First-principles data

cubic MgAs (space group Fm3̄m) by r²SCAN -> formation energy per atom -0.35 eV atom⁻¹
trigonal CeIrSb (space group P3m1) by r²SCAN -> formation energy per atom -0.88 eV atom⁻¹
orthorhombic Li₂SrSi (space group Pmmn) by r²SCAN -> formation energy per atom -0.36 eV atom⁻¹
Ir2FeGa (space group Fm-3m) by r²SCAN -> formation energy per atom -0.35 eV atom⁻¹
monoclinic Cs₂HgCl₄ (space group P2₁/c) by r²SCAN -> formation energy per atom -1.68 eV atom⁻¹
rock-salt ScP (space group Fm3̄m) by r2SCAN+rVV10 -> formation energy per atom -1.71 eV atom⁻¹; vs expt.: formation enthalpy = -343 kJ/mol (298 K, Knudsen effusion at 1767-2209 K)
monoclinic Pb₃Br₄Cl₁₀ (space group C2/m) by r2SCAN+rVV10 -> formation energy per atom -0.77 eV atom⁻¹
defect chalcopyrite HgAl₂Se₄ (space group I4̄) by HSE06 -> formation energy per atom -0.83 eV atom⁻¹